First-principles data

beta-sodium tetrathiophosphate was studied in a fit to the RPA's screening (on r²SCAN's bands), where its range-separation parameter μ equals 1.21 Å⁻¹.
Cs4Te2Se3S (space group P1) was studied in the Wannier-Mott model (on r²SCAN's masses and permittivity) (remark: by the Wannier-Mott model), where its calculated excitonic binding energy entering the optical bandgap equals 0.30 eV.
the thallium chromium sulfide TlCrS2 (space group R3m) was studied in HSE06+D3, where its magnetic moment equals 0.75 μB/atom. Measurements on TlCrS2 (phase not stated) find a saturation moment per atom of 0.497 μB (powder, 3 K).
Fe2Ga2S5 (space group P-3m1) was studied in r²SCAN+rVV10, where its m*_DOS,e equals 2.55 m₀, its effective electron mass mn* in the direction of lowest mass equals 1.47 m₀, its effective electron mass mn* in the direction of largest mass equals 6.79 m₀, its energy of the next band above the CBM at the same k-point, relative to the CBM equals 0.10 eV, its m*_DOS,h equals 5.57 m₀ and its mh* along the lightest direction equals 2.28 m₀.
Within HSE06+D3, Swarts reagent (space group Pnma) is found to have a calculated minimum direct band gap of 5.80 eV, a ρ_calc of 4.68 g/cm^3 and a signed distance to the hull of all other phases (positive above) of -77 meV/atom. When SbF3 (Ama2) is measured, the density is 4.38 g/cm³.
cubic double perovskite BiYBa2O6 was studied in r²SCAN+rVV10, where its mean atomic volume equals 15.8 Å^3/atom. Experiment gives BiYBa2O6 (Fm-3m) a volume of 15.73 Å³/atom (diffraction).
Ti2CN (space group R-3m) was studied in DFT (r2SCAN), where its mean atomic volume equals 9.8 Å^3/atom.
the radium zinc chloride RaZnCl4 (space group I41/a) was studied in r²SCAN+rVV10, where its mean atomic volume equals 28.9 Å^3/atom.
Within G0W0 with spin-orbit coupling, calcium bromide chloride (space group Pnma) is found to have a calculated electronic band gap of 7.17 eV.
Within DFT (r2SCAN), LiBF4 (space group P21/m) is found to have a magnetic moment of 0.00 μB/atom.
Within DFT (r2SCAN), the lithium lead zirconium fluoride Li2PbZrF8 (space group I-4) is found to have a ρ_calc of 5.15 g/cm^3, a signed distance to the hull of all other phases (positive above) of 11 meV/atom and a cohesive energy per atom of 4.96 eV per atom.
MoTeO6 (space group P1) (no spin) was studied in DFT (r2SCAN), where its formation enthalpy equals -1.48 eV per atom.
Within DFT (r2SCAN), InSbS2 (space group Pc) is found to have a mean atomic volume of 27.9 Å^3/atom.
La3CaP2Se2 (space group R-3m) was studied in DFT (r2SCAN), where its magnetic moment equals 0.00 μB/atom.
1T-GeS2 (space group P-3m1) was studied in r²SCAN+D4, where its mean atomic volume equals 19.9 Å^3/atom. When GeS2 (I-42d) is measured, the volume is 22.88 Å³/atom (diffraction).
neighborite (sodium magnesium trifluoride) was studied in r²SCAN+rVV10, where its static dielectric constant κ equals 6.5.
InSn7 (space group P-43m) was studied in r²SCAN, Reuss's bound at 300 K, where its bulk modulus (Reuss bound) at 300 K calculated with r²SCAN equals 39.8 GPa.
intermetallic AgPb (space group P-6m2) was studied in DFT (r2SCAN), where its formation enthalpy equals 0.16 eV per atom.
Within at 0 K, the Pockels tensor, GaCsSbBr7 (space group Pnma) is found to have a max. clamped EO coefficient rij of 0.00 pm/V, a clamped n³r/ε in the optimal direction (ε parallel to the applied field) of 0.00 pm/V and a maximum clamped electro-optic figure of merit n³r of 0.00 pm/V.
the dysprosium nickel antimonide DyNiSb (space group F-43m) was studied in DFT (r2SCAN), where its formation enthalpy equals -1.02 eV per atom.
intermetallic Lu2CdIn4Sn (space group I4/mmm) was studied in r²SCAN+rVV10, where its mean atomic volume equals 23.2 Å^3/atom.
Within DFT (r2SCAN), C15 W2Hf (space group Fd-3m) is found to have a formation enthalpy of -0.17 eV per atom.
the barium calcium fluoride Ba2CaF6 (space group P-62m) was studied in hybrid DFT (HSE06), where its calculated electronic band gap equals 8.14 eV.
Within r²SCAN+rVV10, the radium gallium hydride RaGa2H (space group P3m1) is found to have a formation enthalpy of -0.41 eV per atom.